Simulation summary

Formula	Symmetry	Theory	Result	lab value
Hf₆Al₂N	Fm3̄m, #225	PBEsol+SOC	electron phonon coupling lambda 0.70; three lowest branches share of lambda 18 %; superconducting temperature 3.8 K; superconducting temperature anisotropic 3.8 K; superconducting temperature by McMillan's formula 4.1 K; superconducting temperature by Allen and Dynes formula 4.3 K	-
Nb₄AuIn	Cmmm, #65	PBEsol+SOC	electron phonon coupling lambda 0.44; three lowest branches share of lambda 14 %; superconducting temperature 0.64 K; superconducting temperature anisotropic 0.75 K; superconducting temperature by McMillan's formula 0.74 K; superconducting temperature by Allen and Dynes formula 0.75 K	-
V₅SiB₂	I4/mcm, #140	r2SCAN meta-GGA	electron phonon coupling lambda 0.21; three lowest branches share of lambda 7 %; superconducting temperature 0.00 K; superconducting temperature anisotropic 0.00 K; Sommerfeld coefficient with phonon enhancement 9.4 mJ/(K² mol of formula units); states of both spins at Fermi level 0.41 per eV per atom	-
CuAgAu₂	P4/mmm, #123	PBEsol+SOC	electron phonon coupling lambda 0.18; three lowest branches share of lambda 45 %; superconducting temperature 0.00 K; superconducting temperature anisotropic 0.00 K; Sommerfeld coefficient with phonon enhancement 3.3 mJ/(K² mol of formula units); states of both spins at Fermi level 0.30 per eV per atom	-
Ta₅Mo₄Mn	P4/mmm, #123	PBEsol+SOC	electron phonon coupling lambda 0.22; three lowest branches share of lambda 13 %; superconducting temperature 0.00 K; superconducting temperature anisotropic 0.00 K; Sommerfeld coefficient with phonon enhancement 14 mJ/(K² mol of formula units); states of both spins at Fermi level 0.49 per eV per atom	-
V3C2	R-3c	r2SCAN meta-GGA	electron phonon coupling lambda 0.72; three lowest branches share of lambda 29 %; superconducting temperature 9.1 K; superconducting temperature anisotropic 10 K; superconducting temperature by McMillan's formula 10 K; superconducting temperature by Allen and Dynes formula 10 K	-
Sc₂AsSe	P6₃/mmc, #194	r2SCAN meta-GGA	electron phonon coupling lambda 0.28; three lowest branches share of lambda 9 %; superconducting temperature 0.00 K; superconducting temperature anisotropic 0.00 K; Sommerfeld coefficient with phonon enhancement 6.5 mJ/(K² mol of formula units); states of both spins at Fermi level 0.54 per eV per atom	-
Mg₄Ir₂GeSi	P6̄m2, #187	PBEsol+SOC	electron phonon coupling lambda 0.26; three lowest branches share of lambda 32 %; superconducting temperature 0.00 K; superconducting temperature anisotropic 0.00 K; Sommerfeld coefficient with phonon enhancement 6.2 mJ/(K² mol of formula units); states of both spins at Fermi level 0.26 per eV per atom	-
BaAl₂	Fd3̄m, #227	r2SCAN meta-GGA	electron phonon coupling lambda 0.65; three lowest branches share of lambda 17 %; superconducting temperature 3.6 K; superconducting temperature anisotropic 3.6 K; superconducting temperature by McMillan's formula 3.9 K; superconducting temperature by Allen and Dynes formula 4.0 K	-
Sc₂Rh₄InGa	P4/mmm, #123	r2SCAN meta-GGA	electron phonon coupling lambda 0.07; three lowest branches share of lambda 19 %; superconducting temperature 0.00 K; superconducting temperature anisotropic 0.00 K; Sommerfeld coefficient with phonon enhancement 2.9 mJ/(K² mol of formula units); states of both spins at Fermi level 0.14 per eV per atom	-
Fe₃Pt₄Ag	P4/mmm, #123	DFT (PBEsol)	electron phonon coupling lambda (carriers by spin, minority) 0.45; transport electron phonon coupling (carriers by spin, minority) 0.49	-
SmCuCd	P6̄2m, #189	r2SCAN meta-GGA	electron phonon coupling lambda 0.50; three lowest branches share of lambda 24 %; superconducting temperature without 4f moments 0.76 K; superconducting temperature anisotropic without 4f moments 0.81 K; superconducting temperature by McMillan's formula without 4f moments 0.86 K; superconducting temperature by Allen and Dynes formula without 4f moments 0.88 K	-
Ca₃Ni₆PdB₂	R3̄m, #166	r2SCAN meta-GGA	electron phonon coupling lambda 0.12; three lowest branches share of lambda 15 %; superconducting temperature 0.00 K; superconducting temperature anisotropic 0.00 K; Sommerfeld coefficient with phonon enhancement 6.6 mJ/(K² mol of formula units); states of both spins at Fermi level 0.21 per eV per atom	-
BaPdIn₆	P4/mmm, #123	r2SCAN meta-GGA	electron phonon coupling lambda 0.38; three lowest branches share of lambda 22 %; superconducting temperature 0.00 K; superconducting temperature anisotropic 0.10 K; Sommerfeld coefficient with phonon enhancement 7.9 mJ/(K² mol of formula units); states of both spins at Fermi level 0.31 per eV per atom	-
ScAu₄	I4/m, #87	PBEsol+SOC	electron phonon coupling lambda 0.18; three lowest branches share of lambda 29 %; superconducting temperature 0.00 K; superconducting temperature anisotropic 0.00 K; Sommerfeld coefficient with phonon enhancement 3.9 mJ/(K² mol of formula units); states of both spins at Fermi level 0.28 per eV per atom	-
Sc₄Bi₃Te	Cmmm, #65	r2SCAN meta-GGA	electron phonon coupling lambda 0.18; three lowest branches share of lambda 10 %; superconducting temperature 0.00 K; superconducting temperature anisotropic 0.00 K; Sommerfeld coefficient with phonon enhancement 7.3 mJ/(K² mol of formula units); states of both spins at Fermi level 0.33 per eV per atom	-
YNi₂Ge₂	I4/mmm, #139	r2SCAN meta-GGA	electron phonon coupling lambda 0.44; three lowest branches share of lambda 50 %; superconducting temperature 0.46 K; superconducting temperature anisotropic 0.58 K; superconducting temperature by McMillan's formula 0.54 K; superconducting temperature by Allen and Dynes formula 0.55 K	-
W2Co21B6	Fm-3m	DFT (PBEsol)	electron phonon coupling lambda (carriers by spin, minority) 0.45; transport electron phonon coupling (carriers by spin, minority) 0.45	-
Zr₆ON	R32, #155	r2SCAN meta-GGA	electron phonon coupling lambda 0.54; three lowest branches share of lambda 9 %; superconducting temperature 2.2 K; superconducting temperature anisotropic 2.5 K; superconducting temperature by McMillan's formula 2.4 K; superconducting temperature by Allen and Dynes formula 2.5 K	-
Ti3Si2	P4/mbm	r2SCAN meta-GGA	electron phonon coupling lambda 0.32; three lowest branches share of lambda 19 %; superconducting temperature 0.00 K; superconducting temperature anisotropic 0.00 K; Sommerfeld coefficient with phonon enhancement 11 mJ/(K² mol of formula units); states of both spins at Fermi level 0.72 per eV per atom	-
Zr₂NiAs	P2₁/m, #11	r2SCAN meta-GGA	electron phonon coupling lambda 0.35; three lowest branches share of lambda 18 %; superconducting temperature 0.11 K; superconducting temperature anisotropic 0.12 K; superconducting temperature by McMillan's formula 0.12 K; superconducting temperature by Allen and Dynes formula 0.12 K	-
LaNi₂P₂	I4/mmm, #139	r2SCAN meta-GGA	electron phonon coupling lambda 0.74; three lowest branches share of lambda 44 %; superconducting temperature 4.6 K; superconducting temperature anisotropic 5.2 K; superconducting temperature by McMillan's formula 5.1 K; superconducting temperature by Allen and Dynes formula 5.3 K	-
Ta₄Nb₄Ru	I4/mmm, #139	r2SCAN meta-GGA	electron phonon coupling lambda 0.79; three lowest branches share of lambda 26 %; superconducting temperature 5.5 K; superconducting temperature anisotropic 5.7 K; superconducting temperature by McMillan's formula 6.0 K; superconducting temperature by Allen and Dynes formula 6.2 K	-
LaRhSn	P-62m	r2SCAN meta-GGA	electron phonon coupling lambda 0.99; three lowest branches share of lambda 21 %; superconducting temperature 7.2 K; superconducting temperature anisotropic 7.8 K; superconducting temperature by McMillan's formula 7.3 K; superconducting temperature by Allen and Dynes formula 7.6 K	electron–phonon coupling constant 0.57 (single crystal, by McMillan's formula, McMillan formula with mu* = 0.15), superconducting temperature 2 K (ZrNiAl type, polycrystal, resistivity)